Computed values

Be2Ge2As3P (C2, monoclinic), Be-site Li / a hydrogen-like model (on r2SCAN's band mass) (remark: a hydrogen-like estimate) / defect's deepest level, from the nearer band edge 0.04 eV / dopant acceptor level above the valence-band top 0.04 eV
Ca3NF3 (Pm-3m, cubic) / HSE06 hybrid DFT / calculated band gap 3.34 eV
CaAl2Se2S2 (Cccm) / the study of doping limits (r2SCAN+rVV10, against HSE06's band edges) / n-type doping limit below the conduction-band bottom 1.29 eV / p-type doping limit above the valence-band top 0.52 eV
SrAg2SiSe4 (I222, orthorhombic) / DD-r2SCANH with spin-orbit coupling / excess of the least direct gap over the band gap by DD-r2SCANH 0.35 eV
SrLaAl3O7 (Cmm2, orthorhombic), Cl interstitial defect / the study of a defect (r2SCAN, against HSE06's band edges) / defect's formation energy in mid-gap, under the growth that favours it 2.30 eV / mid-gap cost of interstitial Cl from its element 0.62 eV
MnBO3(10-1) surface (C2/c, monoclinic) / the study of adsorption in HSE06+D4 (starting from r2SCAN's structures) / adsorption energy of OH by HSE06+D4 1.55 eV
B2 HfRu (Pm-3m), (110) surface / r2SCAN meta-GGA / work function 4.36 eV
HfZr2N2 (P-3m1, trigonal) / r2SCAN meta-GGA / energy of formation -1.54 eV/atom
LaAuO2 (P63/mmc, hexagonal) / HSE06 hybrid DFT / calculated least direct gap 3.85 eV / calculated band gap with spin-orbit coupling 3.47 eV
PtGe2 (Pnnm), (101) surface / r2SCAN meta-GGA / adsorption energy of O by r2SCAN 0.34 eV / adsorption energy of CO by r2SCAN -1.21 eV / adsorption energy of O less that of CO by r2SCAN 1.555 eV
Sr2PbV2O8 (R3m, rhombohedral) / r2SCAN+U / calculated least direct gap 4.02 eV / calculated band gap with spin-orbit coupling 3.63 eV
PrCu2Al (Cmcm) / r2SCAN meta-GGA / energy of formation -0.28 eV/atom
NaSc(SO4)2(001) surface (C2/m, monoclinic) / band alignment in G0W0 (on r2SCAN's bands) / ionisation energy by G0W0 at the most stable face 8.46 eV / electron affinity by G0W0 0.29 eV
Zr6CoGa2 (P-62m, hexagonal) / r2SCAN meta-GGA / shear modulus 57 GPa / Young's modulus 146 GPa
Sr24Ca7PdO32 (R3m, rhombohedral) / r2SCAN meta-GGA / largest atomic moment 1.12 μB / magnetisation 0.00 T / lead of parallel spins over the best other order -3 meV per magnetic atom
La4IrTe3 (Cmmm, orthorhombic) / r2SCAN+rVV10 / density 7.23 g/cm³ / energy above competing phases 35 meV/atom / cohesive energy 5.56 eV/atom / states at Fermi level 0.78 per eV per atom
Pd5Se4 (P21/c), (10-3) surface / RPBE / surface energy 0.32 J/m2
Ti4FeSb2 (I4/mcm) / GGA-PBEsol / energy of formation -0.50 eV/atom
Li2AuSb (F-43m, cubic), compare: elements / RPBE / volume in RPBE 18.63 Å³ per atom / formation energy in RPBE -0.524 eV per atom; vs experiment: volume 16.71 Å³/atom (diffraction)
chalcopyrite AgGaSe2(211) surface / r2SCAN meta-GGA / surface energy 0.45 J/m2
Fe5Ga3 (Cmmm) / r2SCAN meta-GGA / shear modulus 52 GPa
Hf3Al (P63/mmc, hexagonal) / r2SCAN+rVV10 / density 11.64 g/cm³ / energy above competing phases 16 meV/atom / cohesive energy 6.19 eV/atom / states at Fermi level 0.53 per eV per atom
NaSrHfNbO6(100) surface (F-43m, cubic) / r2SCAN meta-GGA / surface energy 1.20 J/m2
YSe3 (Cmcm) / r2SCAN+D4 / shear modulus 30 GPa / Young's modulus 75 GPa